Calculated properties

Formula & Symmetry & System & Functional & Result & measured \\
\hline
CaCuH3 & Pm-3m, cubic & - & SevenNet-l3i5 (machine-learned potential) & B_0 61 GPa & - \\
Ti2Ag & I4/mmm, tetragonal & using the Zr2Ag cell parameters & r²SCAN & Fermi velocity averaged over the Fermi surface 3.289 10⁵ m/s & - \\
ScMn4Al8 & I4/mmm, tetragonal & - & revPBE & volume per atom 14.4 Å3/atom & volume = 14.99 Å³/atom (diffraction) \\
Sr2HfTiO6 & P4mm, tetragonal & - & GGA-PBE & ΔE_f -3.21 eV/atom & - \\
Ta5HfC3Si3 & Cm, monoclinic & -3% biaxial strain in (001), no Poisson relaxation & GGA-PBEsol & D(E) averaged from about 0.4 eV below to about 0.4 eV above E_F 0.387 states/eV per atom; E(ε) − E(0) 41.99 meV/atom; average in-plane stress (σ_xx + σ_yy)/2 (tensile > 0) -17.42 GPa & - \\
Al3GaO6 & R32, rhombohedral & R32 chemical order, 46% hetero-pairs & GGA-PBE & ΔE_f -2.68 eV/atom & - \\
Ag2Cu3Al5 & C2/m, monoclinic & under +6.75% shear between [001] and [010] & PET-OMAD-S (machine-learned potential) & E(ε) − E(0) 11.08 meV/atom; τ 3.435 GPa & - \\
Mn6IrPd & P-6m2, hexagonal & - & SevenNet-l3i5 (machine-learned potential) & volume per atom 12.0 Å3/atom & - \\